Computed values

We ran optB88-vdW on InZr2C MAX phase and found that its mean atomic volume is 18 Å^3/atom.

We ran DFT-PBE on orthorhombic CaCl2 (Pnnm, no. 58) and found that its mean atomic volume is 29 Å^3/atom. As measured, it has a volume of 28.09 Å³/atom (diffraction).

We ran DFT-PBEsol on SnCoTi (F-43m, no. 216) and found that its mean atomic volume is 17 Å^3/atom. In the lab, it shows a volume of 18.08 Å³/atom (diffraction).

When α-BiB3O6 (C2) is calculated with HSE06+D3, the mean atomic volume is 11 Å^3/atom. Measurements on it find a volume of 11.13 Å³/atom (diffraction).

We ran r2SCAN+D4 on GdPt (Pnma) and found that its mean atomic volume is 22 Å^3/atom. Experiment gives it a volume of 22.25 Å³/atom (diffraction).

When MnGeP2 chalcopyrite is calculated with OFR2, the mean atomic volume is 20 Å^3/atom.

We ran RPBE on A15 SnV3 (Pm-3n, no. 223) and found that its mean atomic volume is 16 Å^3/atom. As measured, it has a volume of 15.35 Å³/atom (diffraction).

When Zn3In2S6 (P3m1) is calculated with vdW-DF2, the mean atomic volume is 24 Å^3/atom. In experiments on it, the volume is 22.29 Å³/atom (diffraction).

When Hg2Pt (P4/mmm, no. 123) is calculated with DFT (r2SCAN), the mean atomic volume is 22 Å^3/atom. Experiment gives it a volume of 21.33 Å³/atom (diffraction).

When hexagonal Na3Sb is calculated with r2SCAN0, the mean atomic volume is 29 Å^3/atom. In the lab, Na3Sb (P63/mmc) shows a volume of 29.48 Å³/atom (diffraction).

We ran DFT (r2SCAN) on V4Ba2Te3O18 (C2/c, no. 15) and found that its mean atomic volume is 15 Å^3/atom. When it is measured, the volume is 15.09 Å³/atom (293 K, diffraction).

We ran rev-vdW-DF2 on HgGdCsSe3 (Cmcm, no. 63) and found that its mean atomic volume is 31 Å^3/atom. As measured, it has a volume of 31.44 Å³/atom (153 K, diffraction).

When olivine-type Cd2GeO4 is calculated with HSE06+D3, the mean atomic volume is 13 Å^3/atom. In the lab, Cd2GeO4 (Pnma) shows a volume of 13.54 Å³/atom (diffraction).

We ran r2SCAN+D4 on antifluorite Li2Se (Fm-3m) and found that its mean atomic volume is 18 Å^3/atom. Experimentally, it has a volume of 18.05 Å³/atom (diffraction).

When TaCl4 (C2/m, no. 12) is calculated with RPBE, the mean atomic volume is 36 Å^3/atom. In the lab, it shows a volume of 24.57 Å³/atom (diffraction).

We ran HSEsol on α-InCuSe2 and found that its mean atomic volume is 24 Å^3/atom. Measurements on it find a volume of 24.24 Å³/atom (diffraction).

When Tl3AsS4 fangite is calculated with rev-vdW-DF2, the mean atomic volume is 28 Å^3/atom. Measurements on it find a volume of 27.39 Å³/atom (diffraction).

We ran rVV10 on alpha-BeSO4 and found that its mean atomic volume is 12 Å^3/atom. Experiment gives it a volume of 11.59 Å³/atom (diffraction).

When dwornikite (NiSO4·H2O) is calculated with vdW-DF2, the mean atomic volume is 10 Å^3/atom. In experiments on NiSO4·H2O (C2/c), the volume is 9.53 Å³/atom (diffraction).

When layered CoLiO2 (R-3m, no. 166) is calculated with B3LYP, the mean atomic volume is 8 Å^3/atom. In experiments on CoLiO2 (R-3m), the volume is 8.04 Å³/atom (298 K, diffraction).

We ran BEEF-vdW on BaMnF4 (Cmc21) and found that its mean atomic volume is 17 Å^3/atom. In experiments on it, the volume is 16.13 Å³/atom (296 K, diffraction).

When CaSnSiO5 (C2/c) is calculated with vdW-DF2, the mean atomic volume is 13 Å^3/atom. In experiments on it, the volume is 12.13 Å³/atom (300 K, diffraction).

When 1T-PtS2 (P-3m1) is calculated with PET-MAD (a learned potential that was trained on r2SCAN), at its own relaxed structure and not DFT's, the mean atomic volume is 19 Å^3/atom. As measured, PtS2 (P-3m1) has a volume of 18.26 Å³/atom (diffraction).

We ran MS2 on SmCrO3 (Pnma) and found that its mean atomic volume is 11 Å^3/atom. Experimentally, SmCrO3 (Pm-3m) has a volume of 11.50 Å³/atom (diffraction).

When Yb2Ti2O7 (Fd-3m) is calculated with r2SCAN+D4, the mean atomic volume is 11 Å^3/atom. In experiments on Yb2Ti2O7 (Fd-3m), the volume is 11.68 Å³/atom (diffraction).

When iseite (Mo3Mn2O8) is calculated with vdW-DF-cx, the mean atomic volume is 11 Å^3/atom. In the lab, it shows a volume of 11.48 Å³/atom (293 K, diffraction).

When monoclinic CrSrO4 is calculated with revTPSS, the mean atomic volume is 14 Å^3/atom. When it is measured, the volume is 14.26 Å³/atom (diffraction).

We ran SCAN on CaSiN2 (Pbca) and found that its mean atomic volume is 12 Å^3/atom. Experimentally, it has a volume of 12.11 Å³/atom (150 K, diffraction).

When orthorhombic PbSrO3 (Pnma, no. 62) is calculated with hybrid DFT (HSE06), the mean atomic volume is 15 Å^3/atom. Experiment gives PbSrO3 (Pnma) a volume of 14.54 Å³/atom (diffraction).

When Heusler SnTiRu2 is calculated with LAK, the mean atomic volume is 16 Å^3/atom.

We ran DFT-PBEsol on LiOH (P4/nmm, no. 129) and found that its mean atomic volume is 9 Å^3/atom. Measurements on it find a volume of 9.08 Å³/atom (diffraction).

We ran HSEsol on wurtzite MgTe and found that its mean atomic volume is 33 Å^3/atom. As measured, it has a volume of 33.00 Å³/atom (diffraction).